Calculated properties

| crystal | symmetry | system | functional | remark | result | expt. |
|---|---|---|---|---|---|---|
| Ti3VSi4 | Pm | - | PBEsol | - | V/N 14.1 A^3/atom | - |
| Cu6TeSe5 | P3m1 | - | PET-MAD-S 1.6 (machine-learned potential) | without LO-TO splitting | maximum zone-center phonon frequency (no LO-TO splitting) 246 cm^-1 | - |
| WTe2 | - | sheet, +1% biaxial strain in its plane | r²SCAN | - | VBM depth below vacuum 4.92 eV | - |
| Ba2ScTaO6 | P4/mmm | P4/mmm order with 67% unlike pairs | SCAN | - | conduction-band effective mass 0.62 m_e | - |
| La | Im-3m | - | WC | - | V/N 35.4 A^3/atom | La (Fm-3m): volume = 37.03 Å³/atom (diffraction) |
| zinc-blende GaP | F-43m | -2% biaxial strain in the (110) plane | PBEsol | - | V/N 19.5 A^3/atom | unstrained GaP (F-43m): volume = 20.24 Å³/atom (diffraction) |
| FePtNi6 | Pmm2 | +0.5% biaxial strain in the (001) plane | PBEsol | - | magnetic moment per atom 0.86 μ_B/atom | - |
| 6H-SiC | - | - | GFN1-xTB (tight binding) | without LO-TO splitting | maximum zone-center phonon frequency (no LO-TO splitting) 773 cm^-1 | SiC (3C (zinc blende), F-43m): highest zone-centre phonon = 797.5 cm⁻¹ (292 K, FTIR reflectance) |
| Pb2SSe | R-3m | - | HSE03 | - | calculated minimum vertical band gap 0.543 eV | PbS0.5Se0.5 (alloy, Fm-3m): band gap = 0.33 eV (300 K) |
| wurtzite AlN | P6_3mc | - | PBE | - | V/N 10.6 A^3/atom | volume = 10.43 Å³/atom (diffraction) |
| beta-Si3N4 | - | +2.4% uniaxial strain along [1-100] | PBE | - | conduction-band effective mass 0.51 m_e | Si3N4 (amorphous): electron mass = 0.5 m_e (film, approximate value) |
| NiAs2 | C2/c | - | LDA | - | V/N 16.7 A^3/atom | NiAs2 (Pnnm): volume = 16.29 Å³/atom (diffraction) |
| Cd4S3Se | P-43m | +2% uniaxial strain along [110] | LDA+SOC | - | conduction-band effective mass 0.07 m_e | - |
| Pt3NiGe2Si2 | Pm | -4.5% biaxial strain in the (001) plane, other dimensions held | LDA | - | near-Fermi-level density of states (DOS, window half-width ≈ 0.2 eV) 0.276 states/eV per atom | - |
| In2GaN3 | P-3m1 | +2.25% biaxial strain in the (10-10) plane | PW91 | - | E_strain 6.870 meV atom⁻¹; avg. in-plane stress (+ = tension) 4.475 GPa | - |
| Zn6S5Se | P3m1 | +1.5% biaxial strain in the (0001) plane | HSE06@PBE | - | calculated minimum vertical band gap 2.720 eV | - |
| Fe4CoNi | Pm | +6.75% shear strain between [100] and [010] | rSCAN | - | calculated band-gap energy 0.00 eV | - |
| CuCo2GaO4 | C2/m | - | PBE | - | near-Fermi-level density of states (DOS, window half-width ≈ 0.2 eV) 0.256 states/eV per atom | - |
| SnGeSeTe | Pmc2_1 | - | GW (G0W0@PBE) | - | calculated minimum vertical band gap 0.878 eV | - |
| RuCu2 | Fm-3m | on the lattice of CoCu2 | PBEsol | - | calculated band-gap energy 0.00 eV | - |
| GaTe | - | two-dimensional crystal | WC | - | hole conductivity effective mass (directional harmonic mean) 1.896 m_e | - |
| ZrTiSi4 | Pmmn | - | LDA | - | V/N 14.9 A^3/atom | - |
| AgAu2N | P4/mmm | -1% biaxial strain in the (001) plane | PBEsol | - | E_strain 3.662 meV atom⁻¹; avg. in-plane stress (+ = tension) -3.037 GPa | - |
| Sr2HfTiO6 | Pmm2 | +1.5% biaxial strain in the (001) plane | MACE-MPA-0 (machine-learned potential) | - | E_strain 5.990 meV atom⁻¹; avg. in-plane stress (+ = tension) 4.684 GPa | - |